DFT results

The (110) facet of HfNi2Sn2Ti (space group Pmn21) (slab thickness = 11.5 Å) was studied in DFT-r2SCAN, where its E_vac − E_VBM equals 4.1 eV.

Within r2SCAN+rVV10, 1T-Se2Ta (-3% biaxial strain in the (0001) plane) is found to have a density of states within about 0.4 eV of the Fermi energy of 0.423 states/eV per atom.

Within DFT-PBEsol, a neutral Li interstitial (Li_i) in rutile O2V (space group P42/mnm) (calculated in a cell of 24 atoms) is found to have a density of states within about 0.4 eV of the Fermi energy of 0.491 states/eV per atom, a spin polarization near EF of 70.78 %, a total spin moment ms of the cell of 8.943 Bohr magnetons and a highest spin magnetic moment among all atomic sites of 0.924 Bohr magnetons.

Experimentally, S2W (R3m) has an ionisation energy of 5.74 eV (film, 1 layer). An ultrathin sheet of rhombohedral S2W (number of layers: 1) was studied in DFT-PBE, where its E_vac − E_VBM equals 5.7 eV.

BiGe2SbSeTe4 (space group Cm) was studied in DFT-r2SCAN (remark: doubtful: it includes the strain energy of another functional's geometry), where its E_f equals -0.1 eV per atom.

The (001) facet of ramsdellite MnO2 (space group Pnma) (slab thickness = 4.6 Å) was studied in DFT-PBE (remark: not the ground state), where its E_vac − E_VBM equals 6.7 eV.

Within DFT-r2SCAN, P at the O position (P_O) in BCT-OZn (sublattice concentration 1/16) is found to have a total spin moment ms of the cell of 1 Bohr magnetons and a highest spin magnetic moment among all atomic sites of 0.282 Bohr magnetons.

Within SevenNet-0 (machine-learned potential), the (001) facet of C11b CuZr2 (slab thickness = 16.6 Å) is found to have an E_surf of 1.8 J/m2.

P at the Te position (P_Te) in GeSeSnTe (space group R3m) (sublattice concentration 1/7) was studied in DFT-PBEsol, where its substitutional energy equals 0.7 eV.

Within PBE+D3(BJ), Cd2Zn2SnGeO8 (space group Pmm2) is found to have an atomic volume of 13 Å³/atom.

Cu4HgSe8Si2Zn (space group C2) was studied in DFT-PBEsol (remark: doubtful: it includes the strain energy of another functional's geometry), where its energy relative to the composition-weighted average of Cu2HgSiSe4 and Cu2ZnSiSe4 in their I-4 forms equals 3.808 meV atom⁻¹.

Measurements on CNb (Fm-3m) find a work function of 4.1 eV. The (110) facet of B1 CNb (slab thickness = 11.0 Å) was studied in DFT-PBEsol, where its work function Φ equals 3.9 eV.

The (010) facet of CoSiV (space group Pnma) (slab thickness = 7.1 Å) was studied in DFT-PBE, where its E_surf equals 3.0 J/m2.

Within DFT (LDA), Se substituting for Cl in ZrNCl (space group R-3m) (1 in 8) is found to have a total spin moment ms of the cell of 0.969 Bohr magnetons and a highest spin magnetic moment among all atomic sites of 0.502 Bohr magnetons.

The (001) facet of AlO3Sc (space group C2/m) (slab thickness = 11.5 Å) was studied in DFT-PBE, where its E_vac − E_VBM equals 6.5 eV.

O substituting for N in delta′-Ti2N (space group I41/amd) (1 in 10) was studied in DFT-PBEsol, where its substitutional energy equals -1.4 eV.